[r2SCAN meta-GGA] PbZrO4 (I41/a): volume = 12.2 Å³/atom
[r2SCAN+rVV10] BaYThSnNS (P4/nmm): volume = 27.1 Å³/atom
[vdW-DF-cx] monoclinic MoAs23Te12Se24 (Pm): volume = 24.7 Å³/atom
[r2SCAN meta-GGA] tetragonal BeAl2SiAs4 (I-4): volume = 20.8 Å³/atom
[r2SCAN meta-GGA] Sc2Mg2Zr4Nb2Al9 (P-6m2): volume = 18.5 Å³/atom
[r2SCAN meta-GGA] triclinic Zr4Ti7SbO24 (P1): volume = 10.8 Å³/atom
[r2SCAN meta-GGA] orthorhombic Gd2HfO5 (Cmcm): volume = 16.0 Å³/atom
[r2SCAN meta-GGA] monoclinic Ta6S (C2/c): volume = 17.5 Å³/atom; vs experiment: volume = 17.44 Å³/atom (diffraction)
[r2SCAN meta-GGA] orthorhombic Ba4ZnO5 (Imm2): volume = 19.1 Å³/atom
[PBE0] triclinic Y2Be2O5 (P-1): volume = 12.5 Å³/atom
[r2SCAN meta-GGA] monoclinic RbAgPtS3 (P2_1/m): volume = 23.4 Å³/atom
[r2SCAN+rVV10] Bi (C2/m): volume = 33.2 Å³/atom; vs experiment: Bi (R-3m): volume = 35.38 Å³/atom (diffraction)